In experiments on CaMg2N2 (P-3m1), the band gap is 3.25 eV (powder, optical reflectance). Calculations on CaMg2N2 (space group P-3m1, no. 164) with HSE06 yield a theoretical Eg of 3.3 eV.
With HSE06, we obtain for Ba2TiPoO6 (space group Fm-3m, no. 225) a theoretical Eg of 3.4 eV.
Calculations on dolomite-type CaSn(BO3)2 with HSE06 yield a theoretical Eg of 5.9 eV.
Experimentally, NaCl (Fm-3m) has a band gap of 8.75 eV (at an uncertain temperature). Calculations on halite (NaCl) with HSE06 yield a theoretical Eg of 6.6 eV.